Simulation summary

1. cubic InMgLi2 [Fm-3m]: PBEsol, at 300 K with vibrations finite-temperature volume V at 300 K (DFT-PBEsol, vibrations included) 18.93 Å³/atom
2. rhombohedral InHgSbTe [R3m]: PBEsol, at 300 K with vibrations finite-temperature volume V at 300 K (DFT-PBEsol, vibrations included) 34.80 Å³/atom
3. cubic SnOsNb [F-43m]: PBEsol, at 300 K with vibrations finite-temperature volume V at 300 K (DFT-PBEsol, vibrations included) 19.89 Å³/atom
4. fluorite-type NbH2 [Fm-3m]: PBEsol, at 300 K with vibrations finite-temperature volume V at 300 K (DFT-PBEsol, vibrations included) 7.88 Å³/atom [lab value: volume = 7.92 Å³/atom (diffraction)]
5. rhombohedral BaC6 [R-3m]: PBEsol, at 300 K with vibrations finite-temperature volume V at 300 K (DFT-PBEsol, vibrations included) 12.16 Å³/atom
6. trigonal GaSi2As [P3m1]: PBEsol, at 300 K with vibrations finite-temperature volume V at 300 K (DFT-PBEsol, vibrations included) 21.44 Å³/atom
7. orthorhombic La3Po4 [Cmmm]: PBEsol, at 300 K with vibrations finite-temperature volume V at 300 K (DFT-PBEsol, vibrations included) 39.41 Å³/atom
8. cubic Mg3Tb [Fm-3m]: PBEsol, at 300 K with vibrations finite-temperature volume V at 300 K (DFT-PBEsol, vibrations included) 24.30 Å³/atom [lab value: volume = 24.27 Å³/atom (diffraction)]
9. cubic PbTlMgNa [F-43m]: PBEsol, at 300 K with vibrations finite-temperature volume V at 300 K (DFT-PBEsol, vibrations included) 26.03 Å³/atom
10. cubic Ba2ZnWO6 (barium zinc tungstate) [Fm-3m]: PBEsol, at 300 K with vibrations finite-temperature volume V at 300 K (DFT-PBEsol, vibrations included) 13.37 Å³/atom [lab value: volume = 13.37 Å³/atom (diffraction)]
11. AuCu3-type lanthanum tristannide: PBEsol, at 300 K with vibrations finite-temperature volume V at 300 K (DFT-PBEsol, vibrations included) 26.96 Å³/atom [lab value: volume = 27.17 Å³/atom (diffraction)]
12. hexagonal ordered Ba0.75Sr0.25 [P63/mmc]: PBEsol, at 300 K with vibrations finite-temperature volume V at 300 K (DFT-PBEsol, vibrations included) 57.85 Å³/atom